Simulation summary

HSE06 gives a (100) slab of Pd8SbTe2 (approximately 7 Å thick, indexed in the unit cell of the ordered structure) a theoretical band gap Eg of 0.00 eV.
rev-vdW-DF2 gives monoclinic Ga2SeTe [P2/m, monoclinic] (remark: doubtful: the gap is so narrow that the bands may be crossed or inverted) a theoretical band gap Eg of 0.04 eV. Experimentally, GaTe0.5Se0.5 (alloy, monoclinic, C2/m) has a band gap of 1.8 eV (nanostructure, photoluminescence).
HSEsol gives half-Heusler RhSbTh(110) (film thickness 11.7 Å) a theoretical band gap Eg of 0.53 eV.
HSE06 predicts that monoclinic MoNTa(010) [Cm, monoclinic] (film thickness 4.4 Å) has a theoretical band gap Eg of 0.00 eV.
HSE06 gives hexagonal Au2La3Mg3Pd [P-62m, hexagonal] a theoretical band gap Eg of 0.00 eV.
TASK gives monoclinic CoHf2NiSi4 [Pm, monoclinic] a theoretical band gap Eg of 0.00 eV.
HSE06 gives cubic CuHfInPt [F-43m, cubic] a theoretical band gap Eg of 0.00 eV.
HISS gives VMo4 [C2/m] a theoretical band gap Eg of 0.00 eV.
PBEsol gives orthorhombic Hg2MgSSe2 [Cmc2_1, orthorhombic] a theoretical band gap Eg of 0.33 eV.
r2SCAN predicts that a (111) film of Mn8N (about 8 Å thick, with Ni for the outermost Mn) has a theoretical band gap Eg of 0.00 eV.
HSE06+D3 predicts that an ultrathin sheet of trigonal H2O6P2Zr [P-3, trigonal] (2 ML) has a theoretical band gap Eg of 6.26 eV.
r2SCAN predicts that monoclinic Co2Ge4La3(010) [C2/m, monoclinic] (film thickness 4.2 Å) has a theoretical band gap Eg of 0.00 eV.
HSE03 gives rhombohedral Cd4MgSe2Te3(11-20) [R3m, rhombohedral] (film thickness 8.9 Å) a theoretical band gap Eg of 2.11 eV.
r2SCAN predicts that double perovskite CuIrO6Sr2(100) (film thickness 8.0 Å) (remark: not the ground state) has a theoretical band gap Eg of 0.00 eV.
HSE06 predicts that tetragonal PdPt6V [P4/mmm, tetragonal] has a theoretical band gap Eg of 0.00 eV.
HSE06 gives the (11-20) surface of Co2AgAl [P-6m2] (4.0 Å film) a theoretical band gap Eg of 0.00 eV.
PBEsol+DMFT predicts that monoclinic FeNiSe4(001) [P2_1/c, monoclinic] (film thickness 11.5 Å) has a theoretical band gap Eg of 0.00 eV.
HSE06 gives rhombohedral Ni2Pd2Zn3(10-11) [R-3m, rhombohedral] (film thickness 3.5 Å) a theoretical band gap Eg of 0.00 eV.
HISS gives the (100) surface of TiTa2W2Mo4 [C2/m] (12.8 Å film) a theoretical band gap Eg of 0.00 eV.
HSE06 predicts that the (11-20) surface of FrScSe2 [P63/mmc] (6.0 Å film) has a theoretical band gap Eg of 2.17 eV.
HISS gives monoclinic CoMnNi2Pt2 [P2/m, monoclinic] a theoretical band gap Eg of 0.00 eV.
TASK gives orthorhombic SSe3SnZr [Pmn2_1, orthorhombic] a theoretical band gap Eg of 0.42 eV.
HSE06 gives trigonal HgPbSe2 [P3m1, trigonal] a theoretical band gap Eg of 1.06 eV.
HSE06 predicts that trigonal Co2Ge2NiPd(11-20) [P3m1, trigonal] (film thickness 8.0 Å) has a theoretical band gap Eg of 0.00 eV.
WC predicts that trigonal AgCu2Sb2Sr(10-10) [P-3m1, trigonal] (film thickness 3.8 Å) has a theoretical band gap Eg of 0.00 eV.
PBEsol predicts that tetragonal AlMg4Sc5(110) [P4/mmm, tetragonal] (film thickness 7.4 Å) has a theoretical band gap Eg of 0.00 eV.
PBEsol predicts that cubic Sn3Ti12Zn [Im-3m, cubic] has a theoretical band gap Eg of 0.00 eV.
HSE06 gives MnP-type SV(010) (film thickness 6.3 Å) a theoretical band gap Eg of 0.00 eV.
WC predicts that monoclinic Al3BGaN5 [Cm, monoclinic] has a theoretical band gap Eg of 2.97 eV.
HSE06+D3 predicts that As2OS2 [P1] has a theoretical band gap Eg of 1.98 eV.
HSE06 gives orthorhombic GeNiPt5Si2 [Amm2, orthorhombic] a theoretical band gap Eg of 0.00 eV.
HSEsol gives a (100) slab of AgAu6In2 (thickness t ≈ 9 Å) a theoretical band gap Eg of 0.00 eV.